compound & symmetry & method & result & lab value \\
\hline
AuI$_{2}$Rb & P2/m & HSE06 & E$_{f}$ -0.9 eV atom⁻¹ & - \\
AlCu$_{3}$Pt$_{4}$ & Im$\bar{3}$m & r2SCAN & E$_{f}$ -0.5 eV atom⁻¹ & - \\
AsCdNa & Pnma & PBE & density 4.97 g/cm^3; decomposition energy (negative if stable) -86 meV/atom; cohesive energy E$_{c}$ 1.99 eV atom⁻¹; N(E$_{F}$) 0.00 per eV per atom & - \\
Fr2TlScCl6 & P21 & HSEsol & net magnetic moment μ 0.0 Bohr magnetons per atom & - \\
ILuSe & Pmmn & r2SCAN & E$_{f}$ -1.9 eV atom⁻¹ & - \\
BiCaK & Pnma & HSE06 & computed min. direct gap 1.43 eV & - \\
F$_{7}$Fe$_{2}$Rb & P4/mmm & r2SCAN+U & E$_{f}$ -2.7 eV atom⁻¹ & - \\
TlAuSe2 & P4/mbm & HSEsol & cell volume per atom 27 Å^3/atom & - \\
Cl$_{5}$CoRb$_{3}$ & P222$_{1}$ & r2SCAN+U+rVV10 & largest atom-resolved magnetic moment 2.58 μ_B; spontaneous magnetization 0.00 T; FM stabilisation energy against the most favourable competing order -12 meV per magnetic atom & - \\
CaLi$_{2}$O$_{4}$Ti & I$\bar{4}$2m & HSE06 & computed min. direct gap 6.40 eV; density 3.07 g/cm^3; decomposition energy (negative if stable) 15 meV/atom & - \\
thallium tetrafluoroaluminate & I$\bar{4}$2m & PBE & density 4.02 g/cm^3; decomposition energy (negative if stable) 45 meV/atom; cohesive energy E$_{c}$ 4.61 eV atom⁻¹ & TlAlF4 (tetragonal, P4/mmm): density = 6.09 g/cm³ \\
NaSbTe2 & R-3m & HSE06+D3 & E$_{f}$ -0.5 eV atom⁻¹ & - \\
lithium calcium germanate & Pmn2$_{1}$ & r2SCAN & cell volume per atom 11 Å^3/atom & Li2CaGeO4 (I-42m): volume = 10.89 Å³/atom (diffraction) \\
germanium difluoride & P2$_{1}$2$_{1}$2$_{1}$ & r2SCAN+D4 & density 3.91 g/cm^3; decomposition energy (negative if stable) 11 meV/atom & density = 3.64 g/cm³ (orthorhombic, 298 K) \\
B$_{2}$ClH$_{5}$ & P2$_{1}$ & r2SCAN+rVV10 & E$_{latt}$ 30.3 kJ mol⁻¹ & - \\
half-Heusler BiLiMg & - & HSE06 & computed min. direct gap 1.12 eV & band gap = 0.4 eV (antifluorite type) \\